First-principles data

rhombohedral Bi2Te3 (space group R-3m), -3.6% uniaxial strain along [1-100], other dimensions held by GFN1-xTB (tight binding) (remark: without LO-TO splitting) -> highest phonon wavenumber at q = 0 (without LO–TO splitting) 186 cm⁻¹ [experimental value: unstrained Bi2Te3 (rhombohedral tetradymite-type, R-3m): highest zone-centre phonon 138.7 cm⁻¹ (single crystal, 15 K, polarized Raman)]